When TiCo4Ni3Si4 (Pm) is calculated with PBEsol, the lattice parameter a is 4.996 Å, the lattice constant b is 3.640 Å, the length of lattice vector c is 7.251 Å, the mass density is 7.231 g cm⁻³, the average nearest-neighbour interatomic distance is 2.307 Å and the ∠(a, c) of the conventional cell is 95.00 °.
We ran LDA on Cu₃Au₃InSn (Pmm2, orthorhombic) and found that its electronic density of states near the Fermi level (within about 0.2 eV) is 0.331 states/eV per atom.
We ran MACE-MPA-0 (machine-learned potential) on a 2D sheet of WMoO₆ (+1% uniaxial strain along the shortest lattice vector) and found that its E_strained − E_unstrained is 0.915 meV/atom and its uniaxial stress (tension positive) is 1.628 N/m.
When Ba₃B₂N₄ (P2₁2₁2₁, orthorhombic) is calculated with PBE0@PBE, the calculated smallest direct gap is 4.513 eV.
We ran PET-MAD-S 1.6 (machine-learned potential) on MgCdGe2O6 (R3) and found that its V/N is 10.5 Å3/atom.
When CoNiCu2 (P4mm) is calculated with EAM (force field), the softest optical mode frequency at q = 0 (negative if unstable) is 132.2 cm^-1.
We ran LDA on SnMgO₂ (P4mm, tetragonal) and found that its effective mass of electrons is 0.46 m0.
When TlBiMo₂O₆ (Pmm2, orthorhombic) ((100) plane strained biaxially by +3%, remaining dimensions unchanged) is calculated with LDA, the calculated energy band gap is 0.00 eV.
We ran rVV10 on Ti₄S₂Se₃Te₃ (P3m1, trigonal) (lattice parameters set to Mo₄S₂Se₃Te₃ values) and found that its electronic density of states near the Fermi level (within about 0.4 eV) is 0.788 states/eV per atom.
When unstrained ZnS (F-43m) is measured, the highest zone-centre phonon is 277 cm⁻¹ (Raman scattering at room temperature). We ran r2SCAN on wurtzite ZnS (P63mc) (+2.25% uniaxial strain along [0001]) (remark: without LO-TO splitting) and found that its highest Γ-point phonon frequency is 329 cm^-1.
When Zn₂Ge₂N₃Cl₃ (R3, rhombohedral) is calculated with r2SCAN, the mass density is 4.801 g cm⁻³, the average nearest-neighbour interatomic distance is 2.071 Å, the lattice parameter a is 5.453 Å, the length of lattice vector c is 17.10 Å and the average Zn-site bond length (first coordination sphere) is 2.259 Å.
When Pb₂TiVO₆ (P4/mmm, tetragonal) is calculated with LDA, the V/N is 11.4 Å3/atom.
When HfZr2SiO8 (P2/m) is calculated with LAK, the calculated energy band gap is 3.29 eV.
We ran PBEsol on ZrSiC₂ (R3m, rhombohedral) and found that its lattice parameter a is 3.287 Å, its length of lattice vector c is 16.89 Å, its mass density is 4.521 g cm⁻³ and its average nearest-neighbour interatomic distance is 1.971 Å.
We ran PET-OMat-S (machine-learned potential) on CdCu₃SnSiO₈ (R3m, rhombohedral) (-1% equibiaxial strain in (0001)) and found that its V/N is 11.6 Å3/atom.
When KBiZr2O6 (Amm2) is calculated with SevenNet-l3i5+D3(BJ) (machine-learned potential), the softest optical mode frequency at q = 0 (negative if unstable) is -32.92 cm^-1.
We ran PET-OMat-S (machine-learned potential) on Si₃As₄ (P4̄3m, cubic) and found that its bulk modulus B_0 is 55 GPa.
Experimentally, unstrained BN (hexagonal, P63/mmc) has a band gap of 6.4 eV (approximate). When w-BN (P63mc) (+1% biaxial strain in the (11-20) plane) is calculated with GW (G0W0 from LDA), the calculated energy band gap is 7.00 eV.
When GeS2 (P6222) (on the lattice of SiS2) is calculated with PBEsol, the calculated smallest direct gap is 1.393 eV.
We ran GW (G0W0 from PBE) on HfZrO₄ (Pc, monoclinic) and found that its calculated energy band gap is 5.60 eV.
Experiment gives YN (Fm-3m) a band gap of 1.5 eV. We ran PBE0 on rock-salt YN and found that its calculated energy band gap is 1.83 eV.
We ran PBEsol on ScAlIn₂O₆ (R3, rhombohedral) (-3% axial strain in the [0001] direction) and found that its lattice parameter a is 5.312 Å, its length of lattice vector c is 13.57 Å, its mass density is 5.973 g cm⁻³, its average nearest-neighbour interatomic distance is 1.977 Å, its d_min(Sc–first shell) is 2.040 Å and its maximum first-shell Sc–neighbour separation r_max is 2.174 Å.
When Ti₂HfCN₂ (I4/mmm, tetragonal) is calculated with PBEsol, the electronic density of states near the Fermi level (within about 0.2 eV) is 0.365 states/eV per atom.
We ran PET-OMAD-S (machine-learned potential) on BaSrHf2O6 (P4/mmm) (+1.6% biaxial strain in the (110) plane) and found that its E_strained − E_unstrained is 6.966 meV/atom and its mean biaxial stress (tension positive) is 4.846 GPa.